Simulation summary

compound; symmetry; case; theory; calculated E_gap [eV]; measured
selenium(IV) oxide (SeO2); Fdd2; -; DD-r2SCANH+SOC; 4.44; -
WCo2Ni; I4/mmm; -; HISS; 0.00; -
CuAuSc; Cmcm; lattice fixed to that of ScNiCu; HSE06 hybrid DFT; 0.00; -
ScO; P63/mmc; -; LAK; 0.00; -
2H-molybdenum ditelluride; P63/mmc; -0.5% [11-20] uniaxial strain; M08-HX; 2.99; unstrained MoTe2 (2H, P63/mmc): band gap 0.86 eV (300 K, near-infrared transmission in diamond anvil cell)
InIr4Y; F-43m; -; GAM; 0.00; -
CuAu-ordered Ga0.5Al0.5N; -; -; DD-r2SCANH; 4.78; -
RbBr2; C2/m; -; HSE06 hybrid DFT; 3.05; -